First-principles data

monoclinic C10H24P2O4 [C2/m, No. 12]
functional: DFT (LDA)
calculated Eg (direct): 3.280 eV

AuSb [P21/m]
functional: DFT-PBEsol
formation energy from the elements: 0.0 eV/atom

trigonal Ir2CoPdSi2 [P3m1, No. 156]
functional: DFT-r2SCAN
formation energy from the elements: -0.4 eV/atom

β-MoB [Cmcm], -0.5% biaxial strain in the (100) plane
functional: PET-MAD-S 1.6 (machine-learned potential)
strain energy Es: 0.799 meV atom⁻¹
direction-averaged in-plane stress σip (positive for tension): -2.414 GPa

orthorhombic Fe3Ni [Immm, No. 71], same cell size and shape as Fe3Pt
functional: revTPSS
magnetization M: 2.3 μB per atom

rhombohedral Mo2W5 [R-3m, No. 166]
functional: HISS
calculated band gap: 0.0 eV

C16H12Se2 [P21]
functional: HSE06+D3
ρ: 1.808 g/cm³
mean nearest-neighbor separation: 1.209 Å
unit cell dimension a: 9.110 Å
unit cell dimension b: 6.183 Å
lattice parameter c: 11.83 Å
β angle of the conventional unit cell: 93.69 deg

orthorhombic Ti4IrNiAl6 [Imm2, No. 44]
functional: optB88-vdW
remark: doubtful: it includes the strain energy of another functional's geometry
formation energy from the elements: -0.5 eV/atom

trigonal CuNiAl [P3m1, No. 156]
functional: DFT-PBEsol
ρ: 6.739 g/cm³
mean nearest-neighbor separation: 2.475 Å
unit cell dimension a: 2.638 Å
lattice parameter c: 12.20 Å
average of the 12 shortest interatomic distances from the Cu site: 2.577 Å

tetragonal Li3MgW2Pd18 [I4mm, No. 107]
functional: DFT-r2SCAN
atomic volume: 15 A^3/atom

Fe2Ni9Pb [P4/mmm]
functional: WC
density of states N(E) averaged over approximately EF ± 0.4 eV: 0.832 states/eV per atom
degree of spin polarisation around EF: -42.60 %
maximum local spin moment: 2.887 μ_B

tetragonal Cu2CdHfSe4 [I-42m, No. 121], under uniaxial strain of -1% in the [001] direction
functional: DFT-HSE06
atomic volume: 25 A^3/atom

cubic MgTaRu2 [Fm-3m, No. 225]
functional: vdW-DF3-opt2
formation energy from the elements: -0.3 eV/atom

CO2 [P42/mnm], at 4 GPa
functional: vdW-DF3-opt1
atomic volume: 11 A^3/atom
measured: CO2 (Pa-3) at ambient pressure: volume = 14.82 Å³/atom (150 K, diffraction)

tetragonal TiZnIn2 [P4/mmm, No. 123]
functional: WC
remark: without LO-TO splitting
highest phonon wavenumber at q = 0 (without LO–TO splitting): 247 1/cm

orthorhombic C2N2S3 [Pnma, No. 62]
functional: rev-vdW-DF2
remark: doubtful
directionally averaged hole effective mass (harmonic mean): 2.248 m0